{"compound": "Al₃VO₇", "space_group": "R3m", "method": "hybrid DFT (HSE06)", "remark": "doubtful", "electron band mass [m_e]": 5.22}
{"compound": "K₂MnFeC₆N₆", "space_group": "Fm3̄m", "method": "DFT (r2SCAN)", "average volume per atom [Å³ per atom]": 18}
{"compound": "VSeTe", "space_group": "P3m1", "method": "rev-vdW-DF2", "density [g/cm³]": 6.399, "avg. NN distance rNN [Å]": 2.582, "lattice parameter a [Å]": 3.483, "c lattice constant [Å]": 19.09, "average distance from the V site to its 6 nearest neighbors [Å]": 2.595}
{"compound": "GeSn4S7Se3", "space_group": "P3m1", "method": "SOGGA", "remark": "doubtful: the gap is so narrow that the bands may be crossed or inverted", "theoretical band gap Eg [eV]": 0.1}
{"compound": "BaRhSO₆", "space_group": "P312", "system": "+2.25% shear strain between [0001] and [11-20]", "method": "DFT (PBEsol)", "mean density of states in a window of roughly ±0.2 eV centred on EF [states/eV per atom]": 0.540, "spin polarization around the Fermi energy [%]": -54.03, "highest spin moment of any atom [μB]": 0.496, "energy relative to the unstrained structure [meV per atom]": 0.721, "τ_shear [GPa]": 0.762}
{"compound": "Al5P2AsSb2", "space_group": "I-4m2", "method": "DFT (r2SCAN)", "K0 [GPa]": 72}
{"compound": "C₇H₇ClO₄", "space_group": "P1̄", "system": "+1.5% biaxial strain in the (010) plane", "method": "rVV10", "remark": "doubtful", "reciprocal of the direction-averaged inverse hole effective mass [m_e]": 4.954}
{"compound": "MnHfSb₂", "space_group": "P3̄m1", "method": "DFT (r2SCAN)", "mean density of states in a window of roughly ±0.2 eV centred on EF [states/eV per atom]": 0.377, "⟨vF⟩ [10⁵ m/s]": 6.335, "spin polarization around the Fermi energy [%]": -5.64, "GH [GPa]": 41.80, "VRH-averaged elastic modulus E [GPa]": 103.8, "elastic modulus C11 [GPa]": 104.5}
{"compound": "BaMnNiAs₂", "space_group": "I4̄m2", "system": "spins 120° spiral", "method": "DFT (PBEsol)", "remark": "doubtful", "energy relative to the ferromagnetically initialized state [meV per Mn atom]": 20.83}
{"compound": "Ba₂Li₆In", "space_group": "P3̄m1", "system": "+3% uniaxial strain along [0001]", "method": "HISS", "remark": "doubtful: the k-mesh, or the interpolation on it, may be too coarse", "mean density of states in a window of roughly ±0.2 eV centred on EF [states/eV per atom]": 0.402, "energy relative to the unstrained structure [meV per atom]": 1.025, "uniaxial stress (tension positive) [GPa]": 0.526}
{"compound": "CrRh6Sn", "space_group": "P4/mmm", "method": "hybrid DFT (HSE06)", "mean density of states in a window of roughly ±0.2 eV centred on EF [states/eV per atom]": 0.441, "spin polarization around the Fermi energy [%]": 4.89, "highest spin moment of any atom [μB]": 2.878}
{"compound": "BaCaCdSb2", "space_group": "Cmc21", "system": "+3% uniaxial strain along [100], other dimensions held", "method": "hybrid DFT (HSE06)", "theoretical direct gap Eg,dir [eV]": 0.875, "energy relative to the unstrained structure [meV per atom]": 7.236, "uniaxial stress (tension positive) [GPa]": 2.322}
{"compound": "C₁₀H₈BCl₂N₂", "space_group": "P1̄", "system": "at 1 GPa", "method": "rVV10", "remark": "doubtful: the cell isn't fully relaxed", "theoretical band gap Eg [eV]": 0.1}
{"compound": "Na₂ZnSnSe₄", "space_group": "I4̄2m", "method": "DFT (LDA)", "average volume per atom [Å³ per atom]": 22}
{"compound": "C₇H₃ClN₂O₂", "space_group": "P1̄", "method": "HSE06+D3", "average volume per atom [Å³ per atom]": 13, "measured": "volume = 12.91 Å³/atom (294 K, diffraction)"}
{"compound": "IrNi₃Ge₂Si₂", "space_group": "Pm", "system": "-1.2% uniaxial strain along [001]", "method": "PET-OMat-S (machine-learned potential)", "energy relative to the unstrained structure [meV per atom]": 0.724, "uniaxial stress (tension positive) [GPa]": -1.405}
{"compound": "C₆H₁₂N₂O₄", "space_group": "P1̄", "system": "at 1 GPa", "method": "HSE06+D3", "average volume per atom [Å³ per atom]": 8, "measured": "C6H12N2O4 (P-1) at ambient pressure: volume = 8.17 Å³/atom (120 K, diffraction)"}
{"compound": "MnNiCl₆", "space_group": "P3̄1m", "method": "hybrid DFT (HSE06)", "theoretical band gap Eg [eV]": 1.9}
{"compound": "Ir2Tl5", "space_group": "C2/c", "method": "DFT (r2SCAN)", "density [g/cm³]": 14.06, "avg. NN distance rNN [Å]": 2.748, "lattice parameter a [Å]": 14.82, "lattice parameter b [Å]": 6.338, "c lattice constant [Å]": 7.202, "∠(a, c) of the conventional cell [°]": 100.8}
{"compound": "NaMg4PAs2", "space_group": "P4/mmm", "method": "DFT (PBEsol)", "electron band mass [m_e]": 0.38}
{"compound": "BeCd₅Te₆", "space_group": "P3m1", "system": "+2.4% biaxial strain in the (11-20) plane, other dimensions held", "method": "DFT (r2SCAN)", "theoretical direct gap Eg,dir [eV]": 1.075}
{"compound": "Li2MoS4", "space_group": "I-42m", "method": "optPBE-vdW", "heat of formation [eV/atom]": -1.0}
{"compound": "Ni₂AgCuAl₆", "space_group": "P3m1", "method": "MACE-MPA-0 (machine-learned potential)", "elastic modulus C44 [GPa]": 59.62, "VRH Poisson's ratio": 0.285, "longitudinal sound speed in the polycrystalline material [km/s]": 6.116, "isotropic aggregate VS [km/s]": 3.355, "elastic Debye temperature θD [K]": 451.4}
{"compound": "ScBN₂", "space_group": "C2/m", "system": "+1% uniaxial strain along [100]", "method": "DFT (r2SCAN)", "average volume per atom [Å³ per atom]": 9}